Calculated properties

cubic K2SnCl6 (Fm-3m)
functional: PBEsol
volume: 27 A^3/atom
experiment: volume = 27.45 Å³/atom (diffraction)